Calculated properties

When AgSbTeO6 (P-31c) is calculated with DFT-r2SCAN, the static dielectric constant κ is 8.8.
When Zn3GaB6PO12 (R3m) is calculated with DFT-r2SCAN, the static dielectric constant κ is 7.8.
We ran r2SCAN+rVV10 and HSE06 on Mg2MnSe3 (Imm2) and found that its static dielectric constant κ is 7.0.
When Ba2SrO3 (Immm) is calculated with DFT-r2SCAN, the static dielectric constant κ is 39.9.
When Sc2VO4(AsO4) (I-4m2) is calculated with DFT-r2SCAN, the static dielectric constant κ is 14.8.
When Ag3NiF6 (P21/c) is calculated with r2SCAN+U and HSE06, the static dielectric constant κ is 8.0.
We ran r2SCAN and HSE06 on RuOF3 (P212121) and found that its static dielectric constant κ is 9.5.
We ran DFT-r2SCAN on Mg2TeO5 (C2/c) and found that its static dielectric constant κ is 9.9.
We ran r2SCAN+U+rVV10 and HSE06 on In2Cr3F8 (P-1) and found that its static dielectric constant κ is 7.5.
We ran DFT-r2SCAN on stannite-type Cu2HgGeS4 and found that its static dielectric constant κ is 15.4.
When Mg8ZnN6 (P63/mcm) is calculated with DFT-r2SCAN (remark: has imaginary modes), the static dielectric constant κ is 13.6.
When WOCl4 (I4) is calculated with r2SCAN and r2SCAN+rVV10, the static dielectric constant κ is 6.0.
When LiUO3 (R3c) is calculated with r2SCAN+U and HSE06, the static dielectric constant κ is 24.7.
We ran DFT-r2SCAN on Na2Ca3Si3O10 (C2/c) and found that its static dielectric constant κ is 6.8.
When Cu2OCl2 (Fddd) is calculated with r2SCAN and HSE06, the static dielectric constant κ is 5.8.
We ran r2SCAN+U and HSE06 on K2Fe(SO4)2·2H2O (P-1) and found that its static dielectric constant κ is 6.1.
When åkermanite (Ca2MgSi2O7) is calculated with DFT-r2SCAN, the static dielectric constant κ is 10.7. In experiments on it, the static permittivity is 7.97 (along c, two-terminal capacitance at 1 MHz).
When Bi10O12(SeO4)3 (C2) is calculated with DFT-r2SCAN, the static dielectric constant κ is 30.1.
We ran r2SCAN+U and HSE06 on CeB4O6(OH)2Cl (Cc) and found that its static dielectric constant κ is 7.2.
We ran DFT-r2SCAN on Sr2Mg(BO3)2 (C2/m) and found that its static dielectric constant κ is 10.1.
When AgCuS (Cmcm) is calculated with DFT-r2SCAN, the static dielectric constant κ is 12.7.
When BaAgP3O9 (P212121) is calculated with DFT-r2SCAN, the static dielectric constant κ is 6.8.
We ran DFT-r2SCAN on GaAlO3 (Pna21) and found that its static dielectric constant κ is 14.5.
When ErSCl (Pmmn) is calculated with r2SCAN and r2SCAN+rVV10, the static dielectric constant κ is 10.1.